Simulation summary

crystal	symmetry	case	functional	remark	result	observed
Sr2NbN3	C2/c	Si substituting for N (site 3 of 4), 1 in 12	r2SCAN	doubtful	calculated widest gap near the Fermi level 0.829 eV	-
Mg2Zn3SSe4	R3m	Ag substituting for Mg (site 2 of 2), 1 in 8	HSE06	doubtful: the run may have ended in a false, metastable or unconverged electronic or spin state	calculated widest gap near the Fermi level 2.346 eV; calculated gap between filled and empty levels 0.000 eV; net spin moment of the cell 0.000 μB; largest spin moment on one atom 0.000 μB	-
kesterite-type Cu2ZnGeTe4	-	-	HSE06	doubtful	calculated widest gap near the Fermi level 0.552 eV	-
LuScS2Br2	-	sheet	HSE06	-	calculated widest gap near the Fermi level 3.417 eV; calculated gap between filled and empty levels 3.417 eV	-
Ge1 Si7	I-42m	neutral F at an interstitial site (F_i), 32-atom cell	PBEsol	-	calculated widest gap near the Fermi level 0.365 eV; calculated gap between filled and empty levels 0.000 eV	-
Ge6 Si1 Sn1	Pm	-	HSE06	-	calculated widest gap near the Fermi level 0.214 eV; calculated gap between filled and empty levels 0.214 eV	-
F1 In1 O4 W1	C2/m	neutral O vacancy (V_O) (site 1 of 3), 42-atom cell	HSE06	-	calculated widest gap near the Fermi level 4.277 eV; calculated gap between filled and empty levels 4.277 eV	-
tetradymite-type Sb2SeTe2	R-3m	-	HSE12s	-	calculated widest gap near the Fermi level 0.357 eV; calculated gap between filled and empty levels 0.357 eV	band gap 0.34 eV (296 K, optical transmission)
BaNiO3	P63mc	Cs substituting for Ba, 1 in 6	HSE06	-	calculated widest gap near the Fermi level 3.027 eV; calculated gap between filled and empty levels 0.000 eV	-
Rb2MnCl6	Fm-3m	-	HSE06	-	calculated widest gap near the Fermi level 1.999 eV; calculated gap between filled and empty levels 1.999 eV; largest spin moment on one atom 3.299 μB	-
Mg3 Mo1 O6	R-3	neutral H at an interstitial site (H_i), 40-atom cell	HSE06	-	calculated widest gap near the Fermi level 2.563 eV; calculated gap between filled and empty levels 1.476 eV; net spin moment of the cell 1 μB	-
Hf1 Pt1 S6 Ti1	P3m1	neutral antisite S on the Pt sublattice (S_Pt), 36-atom cell	HSE06+D3	-	calculated widest gap near the Fermi level 0.430 eV; calculated gap between filled and empty levels 0.400 eV	-
Ca1 Mg1 O8 Sc4	R3m	neutral O vacancy (V_O) (next to 4 Sc), 28-atom cell	PBEsol	-	calculated widest gap near the Fermi level 2.601 eV; calculated gap between filled and empty levels 1.156 eV	-
Al3 Ga1 Sb4	Amm2	-	HSE06	-	calculated widest gap near the Fermi level 1.150 eV; calculated gap between filled and empty levels 1.150 eV	-
Ba2 Bi1 O6 Sc1	R-3	neutral O vacancy (V_O), 30-atom cell	optPBE-vdW	-	calculated widest gap near the Fermi level 1.500 eV; calculated gap between filled and empty levels 1.500 eV	-
O5 Si1 Sr3	I4/mcm	substitutional Ba on the Sr site (Ba_Sr) (8-fold site), 1 in 12	r2SCAN	-	calculated widest gap near the Fermi level 4.352 eV; calculated gap between filled and empty levels 4.352 eV	-
Ge3 Sn2 Te5	Cm	-	r2SCAN	-	calculated widest gap near the Fermi level 0.567 eV; calculated gap between filled and empty levels 0.567 eV	-
ZrSn2S6	P-31m	N substituting for S, 1 in 18	HSE06+D3(BJ)	-	calculated widest gap near the Fermi level 1.362 eV; calculated gap between filled and empty levels 0.000 eV	-
Mg1 Mo1 O4	Cmcm	-	LDA	-	calculated widest gap near the Fermi level 4.103 eV; calculated gap between filled and empty levels 4.103 eV	Mg1 Mo1 O4 (C2/m): optical gap 4.97 eV (the energy at which the edge's Urbach tails converge, from 100 to 500 K, by optical absorption, on a single crystal)
Cs1 K1 Na2 Te2	C2/m	substitutional Hg on the Na site (Hg_Na), 1 in 8	DD-r²SCANH	-	calculated widest gap near the Fermi level 1.316 eV; calculated gap between filled and empty levels 0.000 eV	-
cinnabar (HgS)	P3221	As substituting for Hg, 8.33% As	EV93	-	calculated widest gap near the Fermi level 1.213 eV; calculated gap between filled and empty levels 0.000 eV	undoped HgS (hexagonal, P3121): band gap 2.0 eV (300 K)
Cd3 S2 Se1	Immm	neutral O at an interstitial site (O_i), 30-atom cell	r²SCAN+D3(BJ)	-	calculated widest gap near the Fermi level 0.974 eV; calculated gap between filled and empty levels 0.974 eV	-
B1 Be2 F1 O3	R-3c	substitutional Sn on the B site (Sn_B), 1 in 6	GW (G₀W₀@r²SCAN)	-	calculated widest gap near the Fermi level 3.606 eV; calculated gap between filled and empty levels 3.573 eV	-
S10 Sn3 Ti2	P-3m1	-	DD-RSH-CAM+SOC	-	calculated widest gap near the Fermi level 1.324 eV; calculated gap between filled and empty levels 1.324 eV	-
Al6 As1 N2 P3	Cm	-	HSE06	-	calculated widest gap near the Fermi level 1.385 eV; calculated gap between filled and empty levels 1.385 eV	-
Ge3Si3C8	R3m	-	HSE06	-	calculated widest gap near the Fermi level 1.442 eV; calculated gap between filled and empty levels 1.442 eV	-
Cu1 In1 O6 Si2	R3	substitutional Ag on the Cu site (Ag_Cu), 1 in 4	HSE06	doubtful	calculated widest gap near the Fermi level 1.939 eV	-
Pb8 S1 Te7	P-1	-	HSE06	-	calculated widest gap near the Fermi level 1.047 eV; calculated gap between filled and empty levels 1.047 eV	-
BiSbSe3	Pmn21	neutral O interstitial, 40-atom cell	HISS+SOC	-	calculated widest gap near the Fermi level 1.152 eV; calculated gap between filled and empty levels 1.152 eV	-
Hg1 S4 Zn3	R3m	neutral S vacancy (V_S) (site 4 of 8), 48-atom cell	HSE06	-	calculated widest gap near the Fermi level 1.382 eV; calculated gap between filled and empty levels 1.382 eV	-
O3 Si1 Zn1	R3m	substitutional Ga on the Zn site (Ga_Zn), 1 in 7	GW (G₀W₀@r²SCAN)	-	calculated widest gap near the Fermi level 2.249 eV; calculated gap between filled and empty levels 2.249 eV	-
Cu2ZnSiSe4	I-42m	neutral Cu vacancy, 32-atom cell	r2SCAN	-	calculated widest gap near the Fermi level 1.061 eV; calculated gap between filled and empty levels 0.000 eV	undoped Cu2ZnSiSe4 (wurtz-stannite, Pmn21): band gap 2.2 eV (indirect, E parallel to c, extrapolated to 0 K)